Crystal; Space group; Case; Functional; Calculated lowest direct bandgap [eV]; expt.
ordered Ge0.375Si0.625; Cm; (100) biaxial strain, ε = +1.5%; GLLB-SC; 0.736; -
ordered Mg0.5Cd0.5S; R3m; (0001) biaxial strain, ε = +1%; HSE06@PBE; 2.876; -
CaMgAsI; Pmm2; +3% biaxial strain in the (001) plane, other dimensions held; HSE06@PBE; 1.985; -
HfO2; P42/nmc; at 4 GPa; PBE; 4.795; HfO2 (phase not stated) at ambient pressure: smallest direct gap 5.9 eV
spinel ZnGa2O4; -; uniaxially strained by +1.2% along [111]; AM05; 2.606; -
TaVO5; P4/nmm; -; HSE06; 3.278; -
ordered WSe1.5Te0.5; P3m1; -; HSE06; 1.496; -
wurtzite MgTe; P63mc; (0001) biaxial strain, ε = +2%; LDA; 2.185; unstrained MgTe (β, wurtzite, P63mc): band gap 3.49 eV (direct)
ordered Na0.5Li0.5TaO3; R3; (10-10) biaxial strain, ε = -1%; HSE06@PBE; 5.210; -
rhombohedral ScF3; R-3c; constrained to the InF3 lattice; HSE06; 8.740; -
Hf2ZrS2Se4; Cm; at 2 GPa; PBE0@PBE; 2.128; -
ZrSiO4; Cmmm; on the lattice of ZrGeO4; HSE06@PBE; 3.259; -
ordered ZnSe0.5Te0.5; R3m; (0001) biaxial strain, ε = -3%; PBEsol; 0.474; unstrained ZnSe0.5Te0.5 (alloy, F-43m): band gap 2.12 eV
ordered Ge0.5Si0.5O2; Pc; uniaxially strained by +1% along [010]; HSE06@PBE; 6.201; -
InF3; Pm-3m; constrained to the ScF3 lattice; LDA (VWN); 4.706; unstrained InF3 (R-3c): band gap 8.2 eV
ordered In0.75Ga0.25Se; P3m1; uniaxially strained by +0.75% along [1-100]; HSE06@PBE; 0.899; -
InGaAl4P6; C222; uniaxial ε_[010] = +1.5%, ε⊥ = 0; GLLB-SC; 2.728; -
Sn3SiO8; Pmmm; +2% biaxial strain in the (010) plane, other dimensions held; HSEsol; 1.986; -
LiBiO2; P4mm; -; HSE06; 2.410; -
SnSi2GeO8; P-1; -; GW (G0W0@PBE); 4.821; -
willemite-II Si3N4; I-43d; [001]–[110] shear strain: +3.38%; GFN1-xTB (tight binding); 4.791; unstrained Si3N4 (γ, spinel, Fd-3m): band gap 5.05 eV
SbSI; Pnma; -; PBE+D3(BJ); 1.661; smallest direct gap 1.88 eV (paraelectric, along c, 298 K, E parallel to c, absorption edge)
ordered In0.5GaAl0.5O3; R3; -; WC; 2.823; -
TiO2; P42/nmc; under 16 GPa pressure; HSE06; 4.049; TiO2 (anatase, I41/amd) at ambient pressure: smallest direct gap 3.98 eV (experiment quoted from earlier work)
Ca4AlGa3Si4H4; P3m1; -; HSE06; 1.471; -
ordered Si0.5Ge2.5N4; I-4; (001) biaxial strain, ε = -1%; HSE06@PBE; 3.608; -
high-temperature Ru2Ge3; -; (001) biaxial strain, ε = +1.5%; LDA; 0.217; unstrained Ru2Ge3 (tetragonal high-temperature phase, P-4c2): band gap 0.34 eV (high-temperature phase, gap derived from resistivity, resistivity vs temperature)
ordered Al0.75In0.25As; P-43m; uniaxial ε_[110] = +1%, ε⊥ = 0; PBE; 1.052; -
ordered Cd0.125Hg0.25Zn0.625S; Pm; -; LDA; 0.894; -
ordered In0.5Ga0.5N; P-4m2; (001) biaxial strain, ε = -0.5%; GW (G0W0@PBE); 0.904; In0.5Ga0.5N (alloy, wurtzite, P63mc): band gap 1.75 eV (film, 295 K, optical absorption)
Rb2PtI6; Fm-3m; -; r2SCAN; 0.633; band gap 1.33 eV (powder)
K2SrH2Br2; P4/mmm; at 4 GPa; PBE+D3; 2.769; -